{"compound": "HfZrN2 (11-20)", "space_group": "P-6m2, hexagonal", "system": "6.3 Å film", "method": "vdW-DF-cx", "WF [eV]": 3.26}
{"compound": "NiCoS2 (10-10)", "space_group": "P-3m1, trigonal", "system": "11.6 Å film", "method": "PBEsol", "WF [eV]": 5.35}
{"compound": "CSi3 (11-20)", "space_group": "P3m1, trigonal", "system": "10.1 Å film", "method": "r2SCAN", "WF [eV]": 4.65}
{"compound": "NbAs (niobium monoarsenide)", "space_group": "I41md, tetragonal", "system": "(110) slab, 4.9 Å film", "method": "optB88-vdW", "WF [eV]": 4.83}
{"compound": "fluorite-type CoSi2", "space_group": "Fm-3m", "system": "(111) surface, 6.2 Å film", "method": "PBEsol", "WF [eV]": 5.18, "observed": "CoSi2 (Fm-3m): work function 4.77 eV (photoemission in ultrahigh vacuum)"}
{"compound": "TiW2 (100)", "space_group": "Fmmm, orthorhombic", "system": "4.7 Å film", "method": "PBEsol", "WF [eV]": 3.72}
{"compound": "WSTe", "space_group": "Pm, monoclinic", "system": "two-dimensional crystal, 1 layer", "method": "vdW-DF-cx", "WF [eV]": 4.49}
{"compound": "TiW3", "space_group": "Cmmm", "system": "(010) surface, 9.0 Å film", "method": "PBE", "WF [eV]": 4.78}
{"compound": "LiNiCdIn (110)", "space_group": "F-43m, cubic", "system": "6.8 Å film", "method": "PW91", "WF [eV]": 3.79}
{"compound": "hcp zinc metal (10-10)", "space_group": "P63/mmc, hexagonal", "system": "9.1 Å film", "method": "PBE", "WF [eV]": 4.29, "observed": "Zn (P63/mmc): work function 4.34 eV (approximate, surface-state dependent, photoelectric effect)"}
{"compound": "V2CN (110)", "space_group": "P4/mmm, tetragonal", "system": "6.2 Å film", "method": "PBEsol", "WF [eV]": 4.07}
{"compound": "HfNbSeSTe2", "system": "two-dimensional crystal", "method": "PBEsol", "WF [eV]": 4.78}
{"compound": "CaBe2Ge2 (100)", "space_group": "P4/nmm, tetragonal", "system": "6.0 Å film", "method": "r2SCAN+D3(BJ)", "WF [eV]": 4.24}
{"compound": "V2MnCoSb2 (11-20)", "space_group": "R3m, rhombohedral", "system": "6.2 Å film", "method": "PBE", "remark": "doubtful", "WF [eV]": 4.30}
{"compound": "CoNi2", "space_group": "P-3m1", "system": "(0001) surface, 6.0 Å film", "method": "vdW-DF", "WF [eV]": 4.55}
{"compound": "NiCuAl (010)", "space_group": "Imm2, orthorhombic", "system": "9.8 Å film", "method": "PBE", "WF [eV]": 4.38}
{"compound": "rhombohedral perovskite LaCuO3 (11-20)", "system": "8.2 Å film", "method": "r2SCAN", "WF [eV]": 6.27}
{"compound": "Ge4Si3C", "space_group": "P3m1", "system": "(11-20) surface, 5.7 Å film", "method": "PBE", "WF [eV]": 4.75}
{"compound": "Ni", "system": "(0001) film, about 10 Å thick, with Co for the outermost Ni", "method": "r2SCAN", "WF [eV]": 5.19}
{"compound": "BVS4 (100)", "space_group": "I-4, tetragonal", "system": "12.6 Å film", "method": "PBE", "WF [eV]": 5.25}
{"compound": "CoCuAl2 (110)", "space_group": "P4/mmm, tetragonal", "system": "6.1 Å film", "method": "PBE", "WF [eV]": 4.69}
{"compound": "CaPd2As2 (100)", "space_group": "I4/mmm, tetragonal", "system": "8.6 Å film", "method": "WC", "WF [eV]": 4.15}
{"compound": "CoNiSi4 (11-20)", "space_group": "R-3m, rhombohedral", "system": "7.5 Å film", "method": "PBEsol", "WF [eV]": 5.04}
{"compound": "kotulskite (palladium monotelluride)", "system": "(11-20) slab, 10.5 Å film", "method": "PBE", "WF [eV]": 4.66}